Calculated properties

Ag$_3$F$_8$ (space group P$\bar{1}$, #2) by HSE -> calculated bandgap energy 2.51 eV
SrBi$_2$O$_4$ (space group C2/m, #12) by HSE -> calculated bandgap energy 3.73 eV
Li$_2$SrAs$_2$ (space group I4/mmm, #139) by HSE06 with spin-orbit coupling -> calculated bandgap energy 0.22 eV
tetragonal caesium azide by HSE -> calculated bandgap energy 5.45 eV
CaNi(SeO$_3$)$_2$ (space group P2$_1$/c, #14) by r2SCAN+U -> calculated bandgap energy 3.31 eV
tantalum oxide trifluoride (TaOF$_3$) (space group P$\bar{4}$, #81) by HSE -> calculated bandgap energy 6.28 eV
CsKLi$_2$Cl$_4$ (space group I$\bar{4}$, #82) by r2SCAN+rVV10 -> calculated bandgap energy 5.59 eV
caesium silver iron chloride (Cs$_2$AgFeCl$_6$) (space group Fm$\bar{3}$m, #225) by HSE -> calculated bandgap energy 2.38 eV [observed: band gap = 1.6 eV (cubic double perovskite, UV-Vis diffuse reflectance)]
BaRhSi (space group P2$_1$3, #198) by r2SCAN+rVV10 -> calculated bandgap energy 0.00 eV
orthorhombic AIS by DD-r2SCANH with spin-orbit coupling -> calculated bandgap energy 1.97 eV [observed: band gap = 1.98 eV (300 K, polarized electroreflectance)]
PtGa (space group P6$_3$/mmc, #194) by r²SCAN -> calculated bandgap energy 0.00 eV [observed: PtGa (B20, P213): band gap = 0 eV (a metal, no gap)]
WNF$_3$ (space group Cmc2$_1$, #36), spin-restricted by r2SCAN+U+rVV10 -> calculated bandgap energy 1.93 eV
Mg$_4$TeSe$_3$ (space group I$\bar{4}$2m, #121) by DD-RSH-CAM with spin-orbit coupling -> calculated bandgap energy 3.92 eV
Cr$_5$Te$_8$ (space group P2/m, #10) by r²SCAN -> calculated bandgap energy 0.00 eV
lithium manganese dioxide (LiMnO$_2$) (space group C2/c, #15) by HSE -> calculated bandgap energy 2.98 eV
RbAuTe (space group Cmcm) by HSEsol -> calculated bandgap energy 2.49 eV
Cs3TaTe4 (space group I-43m) by r²SCAN -> calculated bandgap energy 1.84 eV
Rb2PdH2 (space group I4/mmm) by evGW0 -> calculated bandgap energy 2.47 eV
CaBePCl (space group P-3m1) by r²SCAN -> calculated bandgap energy 1.68 eV
SrCaMn2O4 (space group R-3m) by r2SCAN+U -> calculated bandgap energy 2.97 eV
TbB2C2 (space group P4/mbm) by GGA-PBE (remark: 4f levels left out) -> calculated bandgap energy 0.00 eV
CrSeCl (space group P-3m1) by r2SCAN+rVV10 -> calculated bandgap energy 1.43 eV
β-silver orthovanadate by r²SCAN -> calculated bandgap energy 0.87 eV
Tl2SiF6 (space group Fm-3m) by r2SCAN0 -> calculated bandgap energy 7.17 eV